First-principles data

hexagonal GaScMg (P63/mmc, no. 194) by optB88-vdW (remark: doubtful: it includes the strain energy of another functional's geometry) -> E_form -0.44 eV per atom
monoclinic RhAsP (P21/c, no. 14) by r2SCAN -> V/N 16.3 Å^3/atom
PdLaGe2Si, (100) surface slab, around 11 Å in thickness, indices relative to the ordered structure's axes by r2SCAN -> average DOS within approximately ±0.2 eV of the Fermi level 0.353 states/eV per atom
tetragonal Ni4CaAsP2 (P4/mmm, no. 123), S at the P position, 1/8 substitution by HSE06 -> average DOS within approximately ±0.4 eV of the Fermi level 0.356 states/eV per atom
tetragonal Ga2PdPtCa(100) slab (P4/nmm, no. 129), 4.1 Å thin film by HISS (remark: doubtful: it includes the strain energy of another functional's geometry) -> E_surf 1.05 J/m2
rhombohedral SnIn5(10-10) slab (R32, no. 155), 4.9 Å thin film by LDA -> workfunction 4.15 eV
monoclinic CoY3Te(110) slab (P21/m, no. 11), 13.8 Å thin film by r2SCAN -> average DOS within approximately ±0.2 eV of the Fermi level 0.871 states/eV per atom
hexagonal W3TaS2Se6 (P-6m2, no. 187) by LDA+SOC -> average DOS within approximately ±0.4 eV of the Fermi level 0.183 states/eV per atom
rhombohedral CuAgCo2 (R-3m, no. 166) by EAM (force field) -> V/N 13.0 Å^3/atom
orthorhombic Al5AsSb4 (Imm2, no. 44), neutral O in an interstitial position, 50-atom cell, chemical potentials of the pure elements by r2SCAN+D3(BJ)-ATM (remark: doubtful: it includes the strain energy of another functional's geometry) -> defect formation enthalpy ΔH_f -1.60 eV
monoclinic Pb2SeTe (C2/m, no. 12), Sb at the Pb position (site 2 of 2), 1/18 substitution by MS0 -> computed HOMO-LUMO energy gap ΔE_HL 0.000 eV
NbZr2, (100) surface slab, thickness ~8 Å, V replacing the outermost Nb atoms by HSE06 -> average DOS within approximately ±0.2 eV of the Fermi level 0.966 states/eV per atom
orthorhombic In2Ti (Cmmm, no. 65) by r2SCAN+SOC -> computed band-gap energy 0.00 eV
Zr2Ni2Au (P4/mbm) by r2SCAN -> lattice constant a 7.000 angstrom, unit-cell parameter c 3.315 angstrom, density 10.16 g/cm^3, average nearest-neighbor distance 2.576 angstrom, shortest nearest-neighbor distance 2.459 angstrom
1T-TaS2, Y at the Ta position, 1/9 substitution by HSE06 (remark: doubtful: it includes the strain energy of another functional's geometry) -> substitution energy E_sub -1.54 eV
tetragonal ZnNiAs(001) slab (P4/nmm, no. 129), 16.6 Å thin film by r2SCAN -> workfunction 4.49 eV
cubic InSr3O (Pm-3m, no. 221) by BEEF-vdW -> average DOS within approximately ±0.4 eV of the Fermi level 0.650 states/eV per atom
Mg2YCu2Ge2 (R-3m), Sb substituting for Ge, 1 in 8 by optB88-vdW -> average DOS within approximately ±0.4 eV of the Fermi level 0.242 states/eV per atom
tetragonal Cu2LuLaO2Se2 (P4mm, no. 99) by HSE06 -> computed largest energy gap near the Fermi level 2.129 eV, computed HOMO-LUMO energy gap ΔE_HL 2.129 eV
tetragonal Ru2NpSi2 (I4/mmm, no. 139) by LDA -> average DOS within approximately ±0.2 eV of the Fermi level 2.287 states/eV per atom, DOS spin polarization near E_F 75.01 %, largest atomic spin magnetic moment 3.273 μ_B [measured: ordered moment 1.5 μB (for Np)]
tetragonal AlMnCr (I4mm, no. 107) by PBEsol -> V/N 11.7 Å^3/atom
V2MoSe6 (C2/m) by rVV10 -> Voigt–Reuss–Hill shear modulus 18.87 GPa, polycrystalline Young's modulus (Hill) 49.65 GPa, polycrystalline Poisson's ratio ν (Hill average) 0.316
Ni8Cu3 (C2/m), (100) surface, 3.8 Å film by HSE06 -> computed band-gap energy 0.00 eV
Y2GaSnGe (P21/m) by HSE06 -> average DOS within approximately ±0.4 eV of the Fermi level 0.406 states/eV per atom
In3Hf5, (110) surface slab, ~11 Å thick ({100} of the parent cubic lattice), outermost In replaced by Ga by r2SCAN -> workfunction 3.84 eV
Sr2Au3Ga (Pmm2), neutral Au vacancy (next to 1 Au and 2 Ga), 24-atom cell, from the pure elements by r2SCAN+SOC (remark: doubtful: it includes the strain energy of another functional's geometry) -> defect formation enthalpy ΔH_f 1.51 eV
ZnCd7S2Se4Te2 (Imm2) by MACE-MPA-0 (machine-learned potential) -> E_form -0.56 eV per atom
tetragonal Cu3Zr4 (I4/mmm, no. 139) by EAM (force field) -> c44 49.95 GPa, polycrystalline Poisson's ratio ν (Hill average) 0.283, polycrystalline P-wave velocity 4.529 km s⁻¹, transverse wave speed c_T in a polycrystalline solid 2.491 km s⁻¹, θ_D from elastic constants 313.7 K
MgLaNO (Pmc21), Al substituting for Mg, 1 in 8 by r2SCAN -> computed largest energy gap near the Fermi level 1.251 eV, computed HOMO-LUMO energy gap ΔE_HL 0.000 eV
MnZn2O3 (Cc), neutral Mn vacancy, 36-atom cell by r2SCAN -> average outward displacement of the defect's nearest neighbors 0.207 angstrom, max. displacement of host atoms 0.352 angstrom
orthorhombic VTaB3(001) slab (Cmcm, no. 63), 4.6 Å thin film by r2SCAN -> workfunction 4.82 eV
trigonal TiZrAs2(11-20) slab (P-3m1, no. 164), 5.5 Å thin film by LDA -> workfunction 4.33 eV